{"formula": "Pb2HFBr2", "sg": "P-4m2", "xc": "MVS", "theoretical band gap [eV]": 2.9}
{"formula": "Ti3Au5", "sg": "P4/mmm", "xc": "LDA", "density of states within about 0.2 eV of the Fermi level [states/eV per atom]": 0.962, "largest spin moment on one atom [μB]": 0.000}
{"formula": "Cu2MnGeS4", "sg": "I-42m", "case": "+1% biaxial strain in the (001) plane", "xc": "r2SCAN", "strain normal to the (001) plane [%]": -1.293}
{"formula": "LaCoGa6", "sg": "P4/mmm", "xc": "BEEF-vdW", "volume [Å³ per atom]": 19}
{"formula": "Y2NiZn", "sg": "P21/m", "xc": "r2SCAN", "volume [Å³ per atom]": 22}
{"formula": "Ba2LaRuO6", "sg": "R-3", "xc": "CHGNet 0.3.0+D3(BJ) (machine-learned potential)", "volume [Å³ per atom]": 16, "expt.": "Ba2LaRuO6 (P-1): volume = 15.59 Å³/atom (diffraction)"}
{"formula": "MoOs3", "sg": "Pmmn", "xc": "MACE-MPA-0 (machine-learned potential)", "bulk modulus [GPa]": 356}
{"formula": "Ca3NdPd4", "sg": "P4/mmm", "xc": "PBEsol", "volume [Å³ per atom]": 21}
{"formula": "ZnMg5Se4Te2", "sg": "P3m1", "xc": "PBEsol+D3", "theoretical smallest direct gap [eV]": 0.954}
{"formula": "C4N5S3", "sg": "P-1", "case": "uniaxially strained by +2% along [010]", "xc": "r2SCAN+D4", "theoretical band gap [eV]": 0.0}
{"formula": "Hf2V3Rh", "sg": "R-3m", "case": "+1% (0001) biaxial strain, out-of-plane dimension fixed", "xc": "r2SCAN", "mean distance to the nearest neighbour [Å]": 2.741, "shortest distance from Hf to its first shell of neighbours [Å]": 3.039, "longest distance from Hf to its first shell of neighbours [Å]": 3.176}
{"formula": "TlInB2O6", "sg": "R-3", "xc": "LDA", "theoretical band gap [eV]": 1.7}
{"formula": "CsBiS2", "sg": "R3m", "case": "on the lattice of CsBiSe2", "xc": "PBEsol", "shear modulus (Hill average) [GPa]": 14.95, "Young's modulus (Hill average) [GPa]": 36.74, "elastic constant C11 [GPa]": 48.97, "elastic constant C12 [GPa]": 11.03, "elastic constant C13 [GPa]": 8.38}
{"formula": "AgSn", "sg": "Pm-3m", "xc": "TPSS", "formation energy [eV per atom]": 0.0}
{"formula": "Zr3Cr2C2N3", "sg": "R3m", "xc": "r2SCAN", "remark": "doubtful: it includes the strain energy of another functional's geometry", "formation energy [eV per atom]": -1.1}
{"formula": "Ti5Ru6", "sg": "Immm", "case": "(100) biaxial strain, ε = -1%", "xc": "PBEsol", "density of states within about 0.4 eV of the Fermi level [states/eV per atom]": 0.695, "energy relative to the unstrained cell [meV/atom]": 3.450, "mean in-plane stress, positive in tension [GPa]": -3.396}
{"formula": "MnS2 (manganese disulphide)", "sg": "Fmm2", "xc": "r2SCAN+D3(BJ)", "density of states within about 0.2 eV of the Fermi level [states/eV per atom]": 0.328, "mean Fermi velocity [10⁵ m/s]": 3.929, "spin polarisation near the Fermi level [%]": 97.37, "largest spin moment on one atom [μB]": 3.362, "expt.": "MnS2 (Pa-3): ordered moment = 5 μB (for Mn, 4.2 K)"}
{"formula": "AuPbAs", "sg": "P213", "xc": "PET-OMAD-S (machine-learned potential)", "longitudinal speed of sound in a polycrystal [km/s]": 2.865, "transverse speed of sound in a polycrystal [km/s]": 1.126, "elastic Debye temperature [K]": 133.0}
{"formula": "NbIr2", "sg": "P6/mmm", "xc": "TPSS", "formation energy [eV per atom]": -0.3}
{"formula": "ScNbMnFe", "sg": "P42/mmc", "case": "(001) biaxial strain, ε = +3%", "xc": "AM05", "volume [Å³ per atom]": 15}
{"formula": "AgSnGe2Te4", "sg": "P2/m", "case": "+1.5% uniaxial strain along [010], other dimensions held", "xc": "LDA", "density of states within about 0.2 eV of the Fermi level [states/eV per atom]": 0.469}
{"formula": "ordered ZrS0.2Se1.8", "sg": "P3m1", "case": "(0001) biaxial strain, ε = -1%", "xc": "HSEsol", "theoretical band gap [eV]": 0.8}
{"formula": "Rb2ZnPo2", "sg": "Ibam", "xc": "PBEsol", "hole mass (harmonic mean over directions) [m_e]": 0.552}
{"formula": "LaSb", "sg": "F-43m", "xc": "RPA@r2SCAN", "energy relative to the Pm-3m structure [meV/atom]": 300.9}